Simulation summary

When ordered In₀.₆Al₀.₄P (Cm, #8) is calculated with GFN1-xTB (tight binding), the atomic volume is 24.5 Å³ per atom.

When HfWO4 (P21) is calculated with SevenNet-0 (machine-learned potential), the atomic volume is 11.9 Å³ per atom.

We ran PET-OMAD-S (machine-learned potential) on ordered In₀.₇₅Al₀.₁₂₅Ga₀.₁₂₅As₀.₅Sb₀.₅ (Pm, #6) and found that its atomic volume is 29.9 Å³ per atom.

When LaNiBP (P4/nmm, #129) is calculated with r2SCAN, the atomic volume is 16.6 Å³ per atom.

We ran r2SCAN on AuCuSn₂ (P312, #149) and found that its atomic volume is 20.8 Å³ per atom.

We ran optB88-vdW on zinc-blende aluminum phosphide and found that its atomic volume is 20.8 Å³ per atom.

When ordered Mg₀.₅Cd₀.₅Se (R3m, #160) is calculated with PBE, the atomic volume is 28.3 Å³ per atom.

We ran PBE on WC-type niobium nitride (P-6m2, #187) and found that its atomic volume is 10.9 Å³ per atom. In the lab, it shows a volume of 10.44 Å³/atom (diffraction).

When zinc-blende indium arsenide is calculated with PBE, the atomic volume is 30.1 Å³ per atom. Measurements on InAs (F-43m) find a volume of 27.79 Å³/atom (diffraction).

When Fe2TiO5 (Cmcm) is calculated with PBE (remark: not the ground state), the atomic volume is 11.8 Å³ per atom. Experimentally, it has a volume of 11.32 Å³/atom (diffraction).

We ran PET-OMAD-S (machine-learned potential) on LiGaS₂ (lithium thiogallate) (P-3m1, #164) and found that its atomic volume is 16.2 Å³ per atom. When LiGaS2 (Pna21) is measured, the volume is 20.01 Å³/atom (diffraction).

We ran PBE on In₂GaAsSb₂ (Imm2, #44) and found that its atomic volume is 31.7 Å³ per atom.

When Ni₂SbTe₂ (P6₃/mmc, #194) is calculated with rev-vdW-DF2, the atomic volume is 20.9 Å³ per atom. When it is measured, the volume is 20.63 Å³/atom (diffraction).

We ran PET-MAD-S 1.6+D3(BJ) (machine-learned potential) on Cd₂PCl (P3m1, #156) and found that its atomic volume is 27.1 Å³ per atom.

We ran r2SCAN on In (I4/mmm) and found that its atomic volume is 26.2 Å³ per atom. Experimentally, it has a volume of 26.14 Å³/atom (diffraction).

When ordered GeSe₀.₂₅S₀.₇₅ (R3m, #160) is calculated with rVV10, the atomic volume is 22.7 Å³ per atom.

When Ni3RuSi8 (Pm-3m) is calculated with optB88-vdW, the atomic volume is 14.2 Å³ per atom.

We ran r2SCAN on AlB₃N₄ (P6₃mc, #186) and found that its atomic volume is 7.0 Å³ per atom.

When BAlAsSb (P3m1, #156) is calculated with PBEsol, the atomic volume is 20.4 Å³ per atom.

When ordered In₀.₈Ga₀.₂As₀.₄Sb₀.₆ (R3m, #160) is calculated with MACE-MPA-0 (machine-learned potential), the atomic volume is 32.3 Å³ per atom.

When Fe₄Ni (I4/m, #87) is calculated with PET-OMat-S (machine-learned potential), the atomic volume is 11.6 Å³ per atom.

When Sn3S4Se2 (Cm) is calculated with PET-OMat-S+D3(BJ) (machine-learned potential), the atomic volume is 23.8 Å³ per atom.

When NiPdGe2 (Pmn21) is calculated with PET-OMat-S (machine-learned potential), the atomic volume is 15.2 Å³ per atom.

We ran LDA on GeS₂ (germanium disulfide) (P3₂21, #154) and found that its atomic volume is 21.5 Å³ per atom. Experiment gives GeS2 (I-42d) a volume of 22.88 Å³/atom (diffraction).